Computed values

compound	space group	case	experiment	method	remark	result
rock-salt CaSe	-	-	-	DFT (PBE)	-	reciprocal of the direction-averaged inverse hole effective mass 0.403 m0; isotropic shear modulus μ (Hill approximation) 32.35 GPa; Young's modulus (Voigt–Reuss–Hill average) 79.22 GPa; elastic stiffness c11 104.7 GPa; elastic stiffness c12 19.58 GPa
zinc-blende BAs	-	-	volume = 13.63 Å³/atom (diffraction)	DFT (PBE)	-	average volume per atom 14.0 A^3/atom
SiGe	Pmma	biaxially strained by -1% in the (001) plane	-	DFT (r2SCAN)	-	strain energy per atom 2.358 meV per atom; mean in-plane stress σ∥ (positive = tensile) -1.689 GPa
zinc-blende AlP	F-43m	-4.5% biaxial strain in the (001) plane, other dimensions held	unstrained AlP (F-43m): band gap = 2.45 eV (300 K)	hybrid DFT (HSE06)	-	calculated VBM–CBM gap 1.95 eV
L12 Cu3Pt	-	-	band gap = 0 eV (ordered L1_2, metallic, no gap)	DFT (r2SCAN)	-	calculated VBM–CBM gap 0.00 eV
NbZrCN	P3m1	-	-	PET-MAD-S 1.6 (machine-learned potential)	-	elastic stiffness c44 139.6 GPa; polycrystalline Poisson's ratio ν (Hill average) 0.243; polycrystalline longitudinal elastic wave velocity vl 8.024 km/s; polycrystalline transverse sound velocity 4.675 km/s; Debye characteristic temperature from elastic data 680.2 K
rock-salt YS	-	biaxially strained by -0.8% in the (001) plane	-	DFT (PBEsol)	-	in-plane ρ0 × λ (⊥ c) 9.498 10⁻¹⁶ Ω m²; ρλ along the c-axis 9.795 10⁻¹⁶ Ω m²; strain energy per atom 2.366 meV per atom; mean in-plane stress σ∥ (positive = tensile) -2.386 GPa
CsCl-type ZnY	-	+3% axial strain in the [001] direction	unstrained ZnY (Pm-3m): volume = 22.90 Å³/atom (diffraction)	DFT (LDA)	-	average volume per atom 21.0 A^3/atom
beta-cristobalite SiO2	I-42d	(110) biaxial strain, ε∥ = -4.5%, ε⊥ = 0	unstrained SiO2 (P42/mnm): optical gap = 8.75 eV (single crystal, 290 K, optical absorption threshold)	HSE06@PBE	-	calculated minimum direct band gap 8.095 eV
fcc La	-	biaxially strained by -1% in the (001) plane	-	DFT (r2SCAN)	-	mean density of states in a window of roughly ±0.2 eV centred on EF 1.802 states/eV per atom; average Fermi velocity 4.382 10⁵ m/s; unscreened plasma energy averaged over polarisation directions 5.583 eV; intraband plasma energy for polarisation parallel to the basal plane 5.571 eV; c-axis Drude plasma frequency 5.609 eV; direction-averaged ρλ 7.791 10⁻¹⁶ Ω m²
Ba2MgWSe6 (barium magnesium tungsten selenide)	Fm-3m	-	-	DFT (LDA)	-	average volume per atom 25.2 A^3/atom
3C-SiC	F-43m	biaxially strained by -1.2% in the (001) plane	unstrained SiC (3C, F-43m): hole mass = 0.45 m_e	PBEsol+D3(BJ)	doubtful	reciprocal of the direction-averaged inverse hole effective mass 0.505 m0